CuAu2NbTe4 in P-42m, temperature: 300 by Boltzmann equation in r²SCAN → direction-averaged lattice contribution to the thermal conductivity at room temperature from Boltzmann transport theory at the r2SCAN level 2.66 W/m-K, worst-direction phonon thermal conductivity kph at room temperature (Boltzmann transport, r2SCAN) 2.59 W/m-K, κL,max/κL,min at room temperature (r2SCAN, BTE) 1.04, mean ratio of phonon line width to phonon frequency at room temperature (DFT-BTE, r2SCAN) 2.56 %, fraction of the phonon thermal conductivity carried by interband tunneling at room temperature (r2SCAN BTE) 1.19 %
chalcopyrite MgGeSb2, wavelength: 850, thickness: 1000, diameter: 20, bias: 1, gap: HSE06, bands: hse06 by AMSET (on HSE06's bands) → electron mobility in the photodiode 3048.6 cm²/(V s), μp in the photodiode 833.2 cm²/(V s)
Cl6 Cs2 In1 Sb1 in Fm-3m, #225 by r²SCAN, calibrated → isomer shift δ(¹²¹Sb) -10.02 mm/s
tetragonal silicon disulfide in I-42d, #122 by HSE06+D3 → mean atomic volume 20.8 Å3/atom; vs experiment: volume = 21.34 Å³/atom (diffraction)
Be1 Ca2 Si3 in P6/mmm, #191, (10-11)-oriented surface by r²SCAN → specific surface energy 1.10 J/m^2
LaAuTe in Pnma by GGA-PBEsol → mean atomic volume 27.9 Å3/atom
Cs2CoO3 in Cmcm by r²SCAN+U → mean atomic volume 22.4 Å3/atom
Cd1 Ga1 Ge1 In1 N4 in P21, #4 by r²SCAN → mean atomic volume 13.2 Å3/atom
Bi3 Pb1 Rh4 in P-6m2, #187 by GGA-PBEsol → E_f -0.14 eV/atom
Cs2PbSi in I41/a by HSE → mean atomic volume 43.5 Å3/atom
S2 Sc1 Tl1 in P63/mmc, #194 by r²SCAN → E_f -1.59 eV/atom
Br1 O2 Sb1 Sr1 in Cmcm, #63, gap: HSE06, wavelength: 193, period: 100, width: 30, height: 150 by r²SCAN with the gap of HSE06, with independent particles → film RI at 193 nm 2.59, Im(ñ) of the film at 193 nm 0.90
La3Mg2 in I4/mmm by r²SCAN → E_f -0.10 eV/atom
Be1 Se2 Zn1 in I-42d, #122, temperature: 300 by r²SCAN+rVV10 → phonon thermal conductivity κph in the direction where it is highest, from the Boltzmann equation with r2SCAN at room temperature 18.77 W/m-K, average lattice thermal conductivity κL at room temperature without isotope scattering (Boltzmann transport equation, r2SCAN) 20.00 W/m-K, τ_4ph⁻¹/τ_tot⁻¹ for heat-carrying modes (r2SCAN-BTE, T = 300 K) 8.3 %, cutoff MFP giving half of the total lattice thermal conductivity at room temperature by the BTE with the r2SCAN meta-GGA 175.6 nm, phononic thermal conductivity κph parallel to the crystallographic a axis at room temperature from the BTE at the r2SCAN level 18.77 W/m-K, phonon thermal conductivity along b at room temperature from r²SCAN Boltzmann transport calculations 18.77 W/m-K
Al2 Ba3 Sb4 in Pnma, #62 by HSE → calculated minimum direct band gap 1.22 eV, crystal density 5.01 g/cm3, formation energy with respect to competing phases 4 meV/atom
PbSc2S4 in Pnma by r²SCAN → net magnetization 0.00 μB/atom